Simulation summary

Within MACE-MPA-0 (machine-learned potential), HfW5CN5 (P3m1) is found to have an average volume per atom of 10.4 Å^3/atom.
La2ScAlO6 (P4/mmm) was studied in PBE, where its average volume per atom equals 12.4 Å^3/atom.
Within r2SCAN, HfN (hafnium nitride) (P63/mmc) is found to have an average volume per atom of 11.5 Å^3/atom. Experimentally, HfN (Fm-3m) has a volume of 11.53 Å³/atom (diffraction).
Within MEAM (force field), wurtzite aluminum nitride (P63mc) (under uniaxial strain of -3% in the [11-20] direction) is found to have a ΔE vs. the undeformed cell of 6.350 meV per atom and an axial stress under uniaxial loading (tensile positive) of -6.811 GPa.
Within MACE-MPA-0 (machine-learned potential), lonsdaleite (C) (P63/mmc) (+1% biaxial strain in the (0001) plane) (remark: without LO-TO splitting) is found to have a highest-frequency Γ mode without LO–TO splitting of 1219 cm-1. Experimentally, unstrained C (diamond, Fd-3m) has a highest zone-centre phonon of 1333 cm⁻¹ (single crystal, confocal micro-Raman).
HgMgSeTe (R3m) was studied in SevenNet-l3i5+D3(BJ) (machine-learned potential), where its GH equals 11.66 GPa, its isotropic Young's modulus in the Voigt–Reuss–Hill (VRH) scheme equals 31.98 GPa, its c11 equals 61.63 GPa, its c12 equals 34.79 GPa, its c13 equals 29.62 GPa and its c33 equals 63.16 GPa.
Within PBE, Ge11Sn (Cm) is found to have a ⟨d⟩ from the Sn site to its 4 NNs of 2.624 Å.
Ga3P2As (P3m1) (under uniaxial strain of +0.75% in the [0001] direction) was studied in PET-OMat-S (machine-learned potential), where its average volume per atom equals 21.9 Å^3/atom.
TaW6 (Fmmm) was studied in PET-OMAD-S (machine-learned potential), where its GH equals 106.6 GPa and its isotropic Young's modulus in the Voigt–Reuss–Hill (VRH) scheme equals 283.3 GPa.
BaSrZrTiO6 (Pmmm) (under 4 GPa pressure) was studied in PBE, where its directionally averaged hole effective mass (harmonic mean) equals 1.266 m0.
Within GFN1-xTB (tight binding), HfSi5C6 (P3m1) (remark: doubtful) is found to have an electron effective mass m* of 8.35 m0.
Within PBEsol, ScIn2GaO6 (R3) (-1.5% biaxial strain in the (10-10) plane) is found to have an average volume per atom of 11.5 Å^3/atom.
Within PBEsol, SrBiO2I (Cmcm) (-1% uniaxial strain along [100]) is found to have a cell parameter a of 5.791 Å, a lattice constant b of 13.46 Å, a length of lattice vector c of 5.744 Å, a crystallographic density Dx of 6.758 g/cm^3, a mean distance to the closest neighbouring atom of 2.527 Å and a shortest Sr–neighbor distance in the first coordination shell of 2.460 Å. In experiments on SrBiO2I (Cmcm), a = 5.872, b = 13.534, c = 5.736 Å (diffraction, on the paper's own axes).
ordered Ge0.625Sn0.375 (P3m1) was studied in PBE+SOC (remark: doubtful: it includes the strain energy of another functional's geometry), where its formation energy from the elements equals 0.05 eV/atom.
LiAgB2 (P-6m2) (under 6 GPa pressure) was studied in LDA, where its near-Fermi-level density of states (DOS, window half-width ≈ 0.2 eV) equals 0.148 states/eV per atom.
GaAl2P3 (Imm2) was studied in PBE (remark: doubtful), where its electron effective mass m* equals 0.34 m0.